Computed values

Ti3VO8 (P-4m2); LDA+U; theoretical energy band gap: 0.00 eV
PtGe (P213); BLYP; ΔHf: -0.26 eV/atom [experimental value: PtGe (Pnma): formation enthalpy = -91 kJ/mol (by direct synthesis calorimetry)]